Computed values

Crystal	Space group	System	experimental value	Theory	Remark	Result
NiAs-type ScTe	-	+1.2% [0001] uniaxial strain	-	PBEsol	-	lowest zone-centre optic mode frequency (negative when imaginary) 118.4 1/cm; 300 K lattice-scattering resistivity in the basal plane 56.82 micro-ohm cm; phonon resistivity ρ$_{ph}$ parallel to c at T = 300 K 38.49 micro-ohm cm; electron-phonon coupling constant λ 0.391; electronic mean free path at T = 300 K 3.873 nm
ordered In$_{0.5}$Ga$_{0.5}$N	#160	+0.5% [0001] uniaxial strain	-	PBEsol	-	polycrystalline transverse sound velocity 3.266 km s⁻¹; θ$_D$^el 457.4 K
Li3Sb	Fm-3m	at 4.5 GPa	Li3Sb (β, Fm-3m) at ambient pressure: band gap = 1.25 eV	PBE	-	calculated bandgap energy 0.75 eV
ScH$_2$	#225	lattice fixed to that of TiH$_2$	-	LDA	-	electronic DOS in a window of about ±0.2 eV centered on the Fermi energy 0.193 states/eV per atom; average Fermi velocity 6.414 10⁵ m/s
BeHgS$_2$	#160	+1.2% [0001] uniaxial strain	-	LAK	-	m$_e$* 0.19 m0
Ta$_2$NbCN$_2$	#38	-	-	r2SCAN	without LO-TO splitting	highest-frequency Γ mode without LO–TO splitting 763 1/cm
B2 RhAl	-	pressure: 3 GPa	-	PBEsol	-	volume per atom 12.9 A^3/atom
rock-salt HfC	Fm-3m	-	-	PBE	-	volume per atom 12.6 A^3/atom
ordered Ga$_{0.5}$Al$_{0.5}$N	#166	-	-	PBEsol	-	calculated bandgap energy 2.30 eV
NiAg2Al	F-43m	on the lattice of NiCu2Al	-	r2SCAN	-	electronic DOS in a window of about ±0.2 eV centered on the Fermi energy 0.313 states/eV per atom; average Fermi velocity 10.52 10⁵ m/s; shear modulus (VRH average) 44.39 GPa; VRH-averaged elastic modulus E 128.2 GPa; elastic constant C$_{11}$ 387.0 GPa; elastic constant C$_{12}$ 382.2 GPa
Sc$_3$PbS$_4$	#221	-	-	LDA	-	heat of formation -1.55 eV/atom
LuAu$_2$	#139	-	-	PBE	-	calculated bandgap energy 0.00 eV
NaCl-type LaSe	-	-	formation enthalpy = -398.5 kJ/mol, or -2.0651 eV/atom (298 K)	PBE	-	heat of formation -1.97 eV/atom
cubic KTaO$_3$	-	(001) in-plane biaxial strain of -2.4%	unstrained KTaO3 (Pm-3m): smallest direct gap = 4.35 eV (single crystal, spectroscopic ellipsometry)	GW (G₀W₀@PBE)	-	calculated minimum direct energy gap 4.179 eV
C15 CaPd$_2$	#227	-	-	revPBE	-	electronic DOS in a window of about ±0.2 eV centered on the Fermi energy 0.560 states/eV per atom
AlB2-type YB$_2$	-	(0001) in-plane biaxial strain of -2.4%	-	MACE-MPA-0 (machine-learned potential)	-	strain energy 17.31 meV per atom; mean biaxial stress (tension positive) -9.891 GPa
InAl$_2$N$_3$	#119	(001) plane strained biaxially by -4.5%, remaining dimensions unchanged	-	HSE06@PBE	-	calculated bandgap energy 3.38 eV
Zr$_2$HfC$_3$	#139	-	-	LDA	-	heat of formation -0.98 eV/atom
MgPb$_2$S$_2$Se	#139	-	-	r2SCAN	-	m$_h$* (harmonic average over directions) 0.422 m0
TaNbC	#156	periodic 1/1 multilayer	-	PET-OMat-S (machine-learned potential)	-	shear modulus (VRH average) 100.6 GPa; VRH-averaged elastic modulus E 261.9 GPa; largest normal-mode wavenumber at the simulation cell's Brillouin-zone center 628.3 1/cm; VRH Poisson's ratio 0.301; longitudinal sound speed in the polycrystalline material 5.624 km s⁻¹; polycrystalline transverse sound velocity 2.998 km s⁻¹
HfWN2	P-6m2	-	-	LDA	-	lowest zone-centre optic mode frequency (negative when imaginary) 136.4 1/cm
cubic CdF$_2$	-	(001) plane strained biaxially by +1.6%, remaining dimensions unchanged	-	LDA	-	strain energy 4.835 meV per atom; mean biaxial stress (tension positive) 4.345 GPa
Ag$_3$Pt	#221	-	-	PBEsol	-	longitudinal sound speed in the polycrystalline material 3.934 km s⁻¹; polycrystalline transverse sound velocity 1.742 km s⁻¹; θ$_D$^el 231.9 K
Sr$_4$S$_3$O	#221	-	-	PBEsol	-	density ρ 3.890 g cm⁻³; mean nearest-neighbor separation 2.912 Å; cell parameter a 5.824 Å; average distance from O to its 6 nearest neighbors 2.912 Å; average distance from S to its 6 nearest neighbors 2.912 Å
Pb$_2$Si	#225	-	-	LDA	-	electronic DOS in a window of about ±0.2 eV centered on the Fermi energy 0.446 states/eV per atom; average Fermi velocity 8.030 10⁵ m/s
PtCuAl	#156	-	-	RPBE	-	electronic DOS in a window of about ±0.2 eV centered on the Fermi energy 0.440 states/eV per atom; average Fermi velocity 7.083 10⁵ m/s; direction-averaged Drude plasma frequency 7.021 eV; bare in-plane plasma frequency ω$_p$,ab 6.632 eV; free-carrier plasma energy in the c direction 7.742 eV; direction-averaged ρλ 8.194 10⁻¹⁶ Ω m²
Li3Cu	Pm-3m	-	-	r2SCAN	-	volume per atom 15.1 A^3/atom
ordered K$_{0.25}$Na$_{0.75}$I	#221	-	-	HSE06	-	calculated bandgap energy 4.60 eV
AgAl3	Cmmm	-	-	LDA	-	electronic DOS in a window of about ±0.2 eV centered on the Fermi energy 0.353 states/eV per atom; average Fermi velocity 10.68 10⁵ m/s
ordered Ta$_{0.5}$Nb$_{0.5}$N	#25	-	-	PBE+rVV10L	-	heat of formation -1.22 eV/atom
ZnIn$_2$	#225	-	-	PET-OMat-S (machine-learned potential)	-	volume per atom 24.7 A^3/atom
alpha-Sn	#227	-	Debye temperature = 210 K (gray); Sn (I41/amd): longitudinal speed of sound = 3.32 km/s (293 K, isotropic solid), transverse speed of sound = 1.7 km/s (isotropic); Sn (body-centred tetragonal, I41/amd): Knoop hardness = 7 kgf/mm²	PBEsol	-	hardness (Vickers, empirical estimate) 3.226 GPa; longitudinal sound speed in the polycrystalline material 3.518 km s⁻¹; polycrystalline transverse sound velocity 1.947 km s⁻¹; θ$_D$^el 197.5 K